When electrons in the conduction band of ScSbSe3 (R3m) is calculated with r²SCAN + spin-orbit coupling (remark: The undoped crystal's own electrons and holes change the coefficient by 10 μV/K or more up to 10¹⁸ per cm³ at 900 K, and the second set's often at heavier doping and lower temperature too. Those values hang on the gap, and on giving electrons and holes the same relaxation time. r2SCAN usually makes a gap too narrow. HSE06 gives these bands a gap of 0.98 eV), the (PF/τ)_max (300 K) is 10 ×10¹⁰ W/(m K² s), the (PF/τ)_max (600 K) is 29 ×10¹⁰ W/(m K² s) and the (PF/τ)_max (900 K) is 46 ×10¹⁰ W/(m K² s).

When FeO (C2/m) is calculated with PBEsol+U, the high-frequency dielectric constant is 5.85, the lattice contribution to the static dielectric constant is 13.6, the index of refraction (n) is 2.42, the optical anisotropy Δn is 0.063, the sub-bandgap reflectance is 0.172 and the αel is 3.00 Å³ per formula unit. As measured, FeO (Fm-3m) has a refractive index of 2.32 (at 589 nm, approximate value). As measured, FeO (rocksalt, Fm-3m) has an electronic permittivity of 9.6 (nonstoichiometric Fe1-xO, infrared).

We ran r²SCAN + spin-orbit coupling on p-type conduction in SrYCuTe3 (Cmcm) (remark: The undoped crystal's own electrons and holes change the coefficient by 10 μV/K or more up to 10¹⁹ per cm³ at 900 K, and the second set's often at heavier doping and lower temperature too. Those values hang on the gap, and on giving electrons and holes the same relaxation time. r2SCAN usually makes a gap too narrow. HSE06 gives these bands a gap of 0.97 eV) and found that its (PF/τ)_max (300 K) is 4.3 ×10¹⁰ W/(m K² s), its (PF/τ)_max (600 K) is 13 ×10¹⁰ W/(m K² s) and its (PF/τ)_max (900 K) is 22 ×10¹⁰ W/(m K² s).

We ran r²SCAN on perovskite calcium hafnium sulfide and found that its energy above hull (E_hull) is 30 meV/atom, its atomization energy per atom is 5.50 eV per atom, its density is 4.78 g/cc and its formation energy E_f calculated with spin–orbit coupling (SOC) is -2.040 eV per atom.

When Mg2Si2AsP3 (C2) is calculated with r²SCAN (remark: signs depend on the cell's orientation), the linear EO (Pockels) coefficient r63 is 1.41 pm/V and the linear EO (Pockels) coefficient r22 is 0.29 pm/V.

When wurtzite aluminium antimonide (P63mc) (T/K = 300) is calculated with r²SCAN+rVV10, the phonon frequency below which 50% of the heat is carried is 58 1/cm and the phonon frequency below which 90% of the heat is carried is 100 1/cm.

When LiNdSn (P63mc) is calculated with r²SCAN, the Li-projected ⟨ωph⟩ is 321 1/cm, the Nd-projected ⟨ωph⟩ is 91 1/cm and the Sn-projected ⟨ωph⟩ is 102 1/cm.

When HgMoO4 (mercuric molybdate) (C2/c) is calculated with r²SCAN, the volume per atom is 14 Å³ per atom. Measurements on it find a volume of 13.58 Å³/atom (diffraction).